Simulation summary

Formula  Symmetry  Case  lab value  Method  Remark  Result
AlN  Fm$\bar{3}$m  (001)-plane biaxial strain: -1%  AlN (F-43m): highest zone-centre phonon = 646 cm⁻¹ (film, infrared spectroscopic ellipsometry)  PET-MAD-S 1.6+D3(BJ) (machine-learned potential)  without LO-TO splitting  highest zone-center phonon frequency 510 cm-1
Sn$_{3}$Ge$_{3}$N$_{8}$  Pm  -  -  PET-OMat-S+D3(BJ) (machine-learned potential)  -  volume 14.3 Å³/atom